{"formula": "B₄Al₃NP₆", "sg": "R3m", "xc": "HISS", "calculated band gap E_g [eV]": 0.8}
{"formula": "zircon-type ScVO₄", "case": "at a pressure of 2 GPa", "xc": "HISS", "calculated band gap E_g [eV]": 5.1, "experiment": "ScVO4 (I41/amd) at ambient pressure: optical gap 3.49 eV (77 K, lowest band of the luminescence excitation spectrum)"}
{"formula": "ordered In₀.₄Al₀.₆P₀.₈Sb₀.₂", "sg": "R3m", "xc": "HSE", "calculated band gap E_g [eV]": 1.3}
{"formula": "La6Tl3In", "sg": "Pmm2", "xc": "r²SCAN", "calculated band gap E_g [eV]": 0.0}
{"formula": "ZrHf₂SSe₅", "sg": "P3m1", "case": "at a pressure of 0.5 GPa", "xc": "HSE", "calculated band gap E_g [eV]": 1.1}
{"formula": "Cs3K2LiSb2", "sg": "R-3m", "xc": "PBE0", "calculated band gap E_g [eV]": 2.2}
{"formula": "ordered ZrS₀.₅Se₁.₂₅Te₀.₂₅", "sg": "P3m1", "case": "keeping the Sn₄S₂Se₅Te lattice", "xc": "HISS+SOC", "calculated band gap E_g [eV]": 0.0}
{"formula": "Ba₃Ca₄O₇", "sg": "Immm", "xc": "DFT-LDA", "calculated band gap E_g [eV]": 2.1}
{"formula": "L10 IrMn", "xc": "GGA-PBEsol", "calculated band gap E_g [eV]": 0.0}
{"formula": "RhPt₂Ge₂", "sg": "P3̄m1", "xc": "r²SCAN", "calculated band gap E_g [eV]": 0.0}
{"formula": "La₂GaAl₂Ge", "sg": "P6̄m2", "case": "biaxial ε_∥ = +0.5%, (0001) plane", "xc": "HSE", "calculated band gap E_g [eV]": 0.0}
{"formula": "ScHfRuPt", "sg": "F4̄3m", "case": "keeping the ScHfRuCo lattice", "xc": "HSE", "calculated band gap E_g [eV]": 0.0}